Calculated properties

| crystal | symmetry | case | functional | remark | result | measured |
|---|---|---|---|---|---|---|
| ThCr2Si2-type BaCo2As2 | - | - | r2SCAN+DMFT at 600 K with no U on the anions and a fixed double counting | - | DMFT luminous transmittance of a 10 nm thick metallic film 50 %; paramagnetic gap from the DMFT optics calculation 0.0 eV; optical spectral weight ratio SW_DMFT/SW_band (0.5 eV cutoff) 88 %; α_DMFT(λ = 5000 nm) 32.6 per μm; DMFT reflectance at 5000 nm 90 %; share of incident solar energy absorbed by a flat surface in DMFT 52 % | band gap = 0 eV (metallic, no gap) |
| ZnBeTe2 | I-42d, No. 122 | - | G0W0 with spin-orbit coupling | - | calculated electronic band gap 2.90 eV | - |
| stannite Cu2ZnSiS4 | I-42m | - | DFT-r2SCAN | - | static εr 9.1 | - |
| Na3Si3N5 | P-1, No. 2 | - | Boltzmann equation in r2SCAN | - | off-diagonal share of the lattice thermal conductivity at room temperature from r2SCAN Boltzmann transport 6.94 %; ratio of κL in the most conductive direction to that in the least conductive at room temperature (Boltzmann transport, r²SCAN) 1.51; lattice thermal conductivity along the least conductive direction at room temperature (r2SCAN) 5.97 W/(m K); average phonon broadening relative to mode frequency at room temperature from the BTE with the r2SCAN functional 1.31 %; average κL at room temperature (BTE, r2SCAN) 7.40 W/(m K) | - |
| Y2O2(O2) | C2/m, No. 12 | (201) face | DFT-r2SCAN | - | E_surf 1.08 J/m2 | - |
| cubic Laves phase ZrZn2 | - | - | DFT-r2SCAN | - | volume 16.6 Å3/atom | volume = 16.86 Å³/atom (diffraction) |
| Sr3Pt2 | R-3, No. 148 | - | r2SCAN+rVV10 | - | bulk modulus B 41 GPa | - |
| BaLaCuTe3 | Pnma, No. 62 | - | DFT-r2SCAN | - | high-frequency dielectric constant ε∞ (r2SCAN) 7.58 | - |
| In3SbTe3 | I4132, No. 214 | - | Meep, on r2SCAN+rVV10 | - | extinction ratio of the wire-grid polariser at a wavelength of 193 nm 16.0 dB; WGP transmittance at 193 nm 26 % | - |
| Zn3SbI3 | Pm, No. 6 | - | DFT-HSE06 | - | calculated minimum vertical gap between the valence and conduction bands 1.89 eV | - |
| LuPd2Si | Pnma, No. 62 | - | DFT-r2SCAN | - | net magnetization 0.00 μ_B/atom | - |
| LaS5 (110) | Cmcm, No. 63 | - | r2SCAN+D4 | perhaps lowered by a distortion | E_surf 0.07 J/m2 | - |